Computed values

NiAs-type MgTe [P6_3/mmc, no. 194], Be-for-Mg substitution, 5.56% Be by PBEsol => theoretical widest band gap in the vicinity of the Fermi level 0.824 eV, theoretical electronic gap between occupied and empty levels 0.824 eV; vs measured: undoped MgTe (phase not stated): band gap 3.5 eV (approximate)
ScAu5 [C2/m, no. 12] by PBEsol => compression modulus 154 GPa
kesterite Cu2ZnGeTe4, In-for-Ge substitution, 1 in 5 by HSE06 (remark: doubtful: it includes the strain energy of another functional's geometry) => substitution energy -0.57 eV
Sr2Pd6Ga [C2/m] by BEEF-vdW => DOS near EF (about ±0.4 eV) 0.354 states/eV per atom
LaZn3N3 [P6_3/mmc, no. 194], Cu-for-Zn substitution (4-fold site), 1 in 18 by PBEsol (remark: doubtful) => cell spin magnetic moment 0.477 μB, largest atomic spin magnetic moment 0.116 μB
Hf3Zn3N [Fd-3m, no. 227], Ag-for-Zn substitution (6-fold site), 1 in 12 by r2SCAN => lattice parameter a 11.97 Å, average distance from the dopant site to its 6 nearest neighbors 2.618 Å, ΔV/V (per-atom volumes) 0.792 %
post-perovskite MgGeO3 [Cmcm, no. 63] by HSE06 => mean atomic volume 9.1 Å³ per atom; vs measured: MgGeO3 (C2/c): volume 10.88 Å³/atom (293 K, diffraction)
RuPtO4 [P21/c], (010) surface, 9.0 Å film by r2SCAN => theoretical VBM–CBM gap 0.00 eV
Hf3TiSe8 [R-3m, no. 166] by r2SCAN+D3(BJ) => enthalpy of formation -1.48 eV atom⁻¹
RuZn4 [I4/m, no. 87] by PBEsol => mean atomic volume 13.5 Å³ per atom
Mn2Fe10CoNi [Amm2] by MACE-MPA-0 (machine-learned potential) => Hill-averaged shear modulus GH 52.62 GPa, modulus of elasticity (Hill average) 138.7 GPa, Γ-point frequency of the computational cell's topmost phonon branch 233.4 1/cm, polycrystalline Poisson's ratio ν (Hill average) 0.318, polycrystalline longitudinal sound velocity 4.908 km s⁻¹, S-wave velocity of the polycrystalline material 2.536 km s⁻¹
Li2Ba2ThS5 [C2/m], (010) surface, 8.4 Å film by HSE06 => ionization energy 5.36 eV